We ran r²SCAN on B-substituted wurtzite GaN (4.17% cation-site substitution) ((0001) layer biaxially strained by -3%, one Ga46B2N48 quasirandom cell, no configurational averaging) (remark: not checked against measurements) and found that its lattice constant a is 3.063 Å and its lattice constant c is 5.218 Å. We ran LDA on perovskite-phase SrTiO3 ((111) film clamped to the lattice of CaRuO3, space group P-1, pseudocubic axes a ≤ b ≤ c) (remark: not checked against measurements) and found that its lattice constant a is 3.808 Å, its lattice constant b is 3.822 Å, its lattice constant c is 3.832 Å, its volume per formula unit is 55.72 Å³, its mean bond angle at the anions that join octahedra is 168.6 degrees and its largest deviation of a cell angle from 90° is 1.6 degrees. In the lab, LaPd3 (Pm-3m) shows a = 4.225 Å (diffraction). When L12 LaPd3 (Pm-3m) is calculated with r²SCAN, the lattice constant a is 4.202 Å. When polar orthorhombic (Pca21) HfO2 with Y on 6.25% of the cation sites and compensating vacancies on 1.56% of the O sites (stress-free, one quasi-random Hf30Y2O63 cell) is calculated with LDA, the lattice constant a is 5.194 Å, the lattice constant b is 4.993 Å and the lattice constant c is 5.026 Å.